Simulation summary

vdW-DF-cx run on monoclinic CLiO2 (P2_1/c), N_C, 1 out of 8 finished: theoretical largest gap near EF = 2.061 eV, theoretical HOMO-LUMO gap = 0.673 eV
r²SCAN run on monoclinic InNaP (C2/m) finished: theoretical largest gap near EF = 0.783 eV, theoretical HOMO-LUMO gap = 0.783 eV
GGA-PBEsol run on triclinic Al2As4Ga3P (P1) finished: theoretical largest gap near EF = 1.165 eV, theoretical HOMO-LUMO gap = 1.165 eV
HISS run on In4Ga3Sb7 (R3) finished: theoretical largest gap near EF = 0.783 eV, theoretical HOMO-LUMO gap = 0.783 eV
HSE run on Ruddlesden–Popper O7Sr3Ti2, P_Ti, 1 out of 8 finished: theoretical largest gap near EF = 3.459 eV, theoretical HOMO-LUMO gap = 0.000 eV; vs lab value: undoped O7Sr3Ti2 (layered perovskite, I4/mmm): band gap 3.2 eV
HSE run on stannite Cu2HgSiTe4 (I-42m) finished: theoretical largest gap near EF = 0.914 eV, theoretical HOMO-LUMO gap = 0.914 eV
r²SCANh run on tetragonal Cd2PoS (I-42d), Se_Po, 1 out of 8 finished: theoretical largest gap near EF = 0.947 eV, theoretical HOMO-LUMO gap = 0.947 eV
GW (G₀W₀@HSE06) run on orthorhombic strontium titanium oxide (SrTiO3) (Imma), N_O (5-fold site), with 4.17% nitrogen (remark: doubtful) finished: theoretical largest gap near EF = 1.743 eV; vs lab value: undoped SrTiO3 (perovskite, Pm-3m): band gap 3.3 eV
HSE06+D3(BJ) run on monoclinic Al2Se5 (C2/m) finished: theoretical largest gap near EF = 2.092 eV, theoretical HOMO-LUMO gap = 2.092 eV
GGA-PBEsol run on cotunnite HfO2 (Pnma) finished: theoretical largest gap near EF = 3.291 eV, theoretical HOMO-LUMO gap = 3.291 eV; vs lab value: HfO2 (phase not stated): band gap 6.0 eV (gate oxide)
GGA-PBEsol run on K2CuIrH6 (P-3m1), neutral Ir vacancy, 60-atom cell finished: theoretical largest gap near EF = 1.470 eV, theoretical HOMO-LUMO gap = 0.000 eV
r²SCAN run on tetragonal Cu2F2SSeSr2 (P4mm) finished: theoretical largest gap near EF = 1.894 eV, theoretical HOMO-LUMO gap = 1.894 eV
r²SCAN+rVV10 run on CsCrSe2 (R-3m), neutral Cs vacancy, 52-atom cell finished: theoretical largest gap near EF = 1.308 eV, theoretical HOMO-LUMO gap = 0.000 eV
HSE06+D3(BJ) run on monoclinic Mo2S5Se3Sn2 (Cm), P_S (next to 3 Sn), 1 out of 15 finished: theoretical largest gap near EF = 0.542 eV, theoretical HOMO-LUMO gap = 0.000 eV
PBE0 run on rhombohedral BiO3Y (R3c) finished: theoretical largest gap near EF = 5.161 eV, theoretical HOMO-LUMO gap = 5.161 eV; vs lab value: BiO3Y (defective fluorite-type cubic, Fm-3m): smallest direct gap 3.6 eV (film, spectroscopic ellipsometry and optical transmission)
r²SCAN run on orthorhombic lead zirconium oxide, Ge_Pb (8-fold site), 1 out of 8 finished: theoretical largest gap near EF = 2.974 eV, theoretical HOMO-LUMO gap = 2.974 eV